## In2GaSb3 (P3m1, no. 156), neutral In-on-Sb antisite defect (In_Sb) (next to 4 In), 24-atom cell
r²SCAN results
density of states within about 0.4 eV of the Fermi level: 0.187 states/eV per atom

## IrCu3Al8 (C222), Zn substituting for Al (next to 11 Al, 2 Cu and 2 Ir), 12.5% Zn
r²SCAN results
density of states within about 0.4 eV of the Fermi level: 0.345 states/eV per atom

## Zr2Sn2S4Te3Se, two-dimensional crystal
PBE results
density of states within about 0.4 eV of the Fermi level: 0.286 states/eV per atom

## NbSiC2 (P6_3mc, no. 186), neutral Nb interstitial (Nb_i), 32-atom cell
PBEsol results
density of states within about 0.4 eV of the Fermi level: 0.313 states/eV per atom

## Na2ZnTaO4 (P-6m2, no. 187)
PBEsol results
density of states within about 0.4 eV of the Fermi level: 0.122 states/eV per atom

## NbVC2 (R-3m, no. 166), neutral vanadium vacancy (Vac_V), 28-atom cell
PBEsol results
density of states within about 0.4 eV of the Fermi level: 0.389 states/eV per atom

## NaAlSi (P4/nmm, no. 129), under +0.75% of biaxial strain in the (001) plane
SCAN results
density of states within about 0.4 eV of the Fermi level: 0.116 states/eV per atom

## cubic Laves phase Au2Bi
r²SCAN results
density of states within about 0.4 eV of the Fermi level: 0.245 states/eV per atom

## CoNiCu2 (Pmm2, no. 25)
PBEsol results
density of states within about 0.4 eV of the Fermi level: 0.950 states/eV per atom
spin polarisation near the Fermi level: -47.80 %
largest spin moment on one atom: 1.716 μB

## HfZrTiN3 (P3m1, no. 156), neutral N vacancy (V_N) (next to 3 Hf and 3 Ti), 24-atom cell
PBEsol results
density of states within about 0.4 eV of the Fermi level: 0.383 states/eV per atom

## NbW2MoS8 (Pmm2), neutral S vacancy (site 4 of 4), 24-atom cell
r2SCAN+rVV10 results
remark: doubtful
density of states within about 0.4 eV of the Fermi level: 0.262 states/eV per atom

## PtNi3Si4 (P4mm, no. 99), Co dopant on a Ni site (Co_Ni) (site 2 of 3), 16.7% Co
WC results
density of states within about 0.4 eV of the Fermi level: 0.224 states/eV per atom

## D019 Fe3Ga
PBE results
density of states within about 0.4 eV of the Fermi level: 0.767 states/eV per atom
spin polarisation near the Fermi level: -4.40 %
largest spin moment on one atom: 2.091 μB
experiment: Fe3Ga (Fm-3m): ordered moment 1.7 μB (for Fe)

## Ni6GaSi (P4/mmm)
PBEsol results
remark: doubtful
density of states within about 0.4 eV of the Fermi level: 0.724 states/eV per atom

## Ti2W3CN4 (P3m1, no. 156), neutral W-on-Ti antisite defect (W_Ti) (site 1 of 2), 40-atom cell
PBEsol results
density of states within about 0.4 eV of the Fermi level: 0.322 states/eV per atom

## TaMoSSe3 (P3m1, no. 156), As dopant on a S site (As_S), 1 in 4
PBE+D3(BJ) results
density of states within about 0.4 eV of the Fermi level: 0.392 states/eV per atom

## Mg5Cd (P-62m, no. 189)
PBEsol results
density of states within about 0.4 eV of the Fermi level: 0.342 states/eV per atom
highest zone-centre vibration of the computed cell: 255.4 cm⁻¹
Drude plasma energy (mean over directions): 6.515 eV
Drude plasma energy (in the basal plane): 6.140 eV
Drude plasma energy (along c): 7.206 eV
resistivity times mean free path, ρλ (mean over directions): 11.08 10⁻¹⁶ Ω m²

## Fe2Co3Ni3 (P-4m2, no. 115), neutral interstitial O (O_i), 32-atom cell
LDA results
density of states within about 0.4 eV of the Fermi level: 1.030 states/eV per atom
spin polarisation near the Fermi level: -22.81 %
net spin moment of the cell: 44.11 μB
largest spin moment on one atom: 2.532 μB

## Ni3IrSi4 (Pm)
r²SCAN results
density of states within about 0.4 eV of the Fermi level: 0.262 states/eV per atom

## W2MoCrN4 (P-3m1), neutral W vacancy, 32-atom cell
WC results
remark: doubtful: differences from other cells or methods may come from unequal k-meshes, smearings or other settings
density of states within about 0.4 eV of the Fermi level: 0.502 states/eV per atom
net spin moment of the cell: 0.004 μB
largest spin moment on one atom: 0.001 μB

## rocksalt lanthanum monoselenide
rev-vdW-DF2 results
density of states within about 0.4 eV of the Fermi level: 0.500 states/eV per atom

## ZrMoSe4 (P-6m2)
r2SCAN+rVV10 results
remark: doubtful
density of states within about 0.4 eV of the Fermi level: 0.191 states/eV per atom

## FeB-type lanthanum monosilicide, In dopant on a Si site (In_Si), 25% In
PBEsol results
density of states within about 0.4 eV of the Fermi level: 0.859 states/eV per atom

## YNiAl (P-62m, no. 189)
r²SCAN results
density of states within about 0.4 eV of the Fermi level: 0.694 states/eV per atom